First-principles data

HSE12s run on WTiSi₂C₄(112̄0) [P3m1], 7.9 Å thick film finished: calculated bandgap = 0.0 eV
HISS run on La₆CN₂(110) [P1̄], 6.2 Å thick film finished: calculated bandgap = 0.0 eV
MGGAC run on ThSe2Cl2 [C2/m], sheet, 1 layer finished: calculated bandgap = 2.7 eV
HSE12s run on Ta₄Ga₂N [Pbam] finished: calculated bandgap = 0.0 eV
r2SCAN+D4 run on InGa₃AlP₅(010) [Cm], 7.8 Å thick film finished: calculated bandgap = 1.6 eV
HSE06 run on Cd₂SnPbP₄ [I4̄] finished: calculated bandgap = 0.6 eV
M05-2X run on wurtzite InN [P63mc] finished: calculated bandgap = 3.5 eV; vs experiment: band gap = 0.7 eV (wurtzite, 298 K, approximate)
mBEEF run on SrPdAl₃ [I4mm] finished: calculated bandgap = 0.0 eV
SOGGA run on La₂Pd₂Au₃(001) [C2/m], 20.1 Å thick film finished: calculated bandgap = 0.0 eV
HISS run on cubic UN finished: calculated bandgap = 0.0 eV; vs experiment: band gap = 0 eV (a metal, no gap)
HSEsol run on Ga2Si2O7 [P21/c] finished: calculated bandgap = 5.7 eV
LDA run on Cu₃BiSe₄(010) [Pmn2₁], 13.7 Å thick film finished: calculated bandgap = 0.0 eV
optB88-vdW run on SrPd₂Ge₂(100) [I4/mmm], 4.4 Å thick film finished: calculated bandgap = 0.0 eV; vs experiment: bulk SrPd2Ge2 (I4/mmm): band gap = 0 eV (a metal, no gap)
HSE06 run on GdPt₂Ge₂ [P4/nmm] finished: calculated bandgap = 0.0 eV
HSE06 run on Ni₆SbTe₂ [I4mm] finished: calculated bandgap = 0.0 eV
HSE06 run on scheelite-type CsTcO4 [I41/a], (001) surface, 13.9 Å film finished: calculated bandgap = 5.3 eV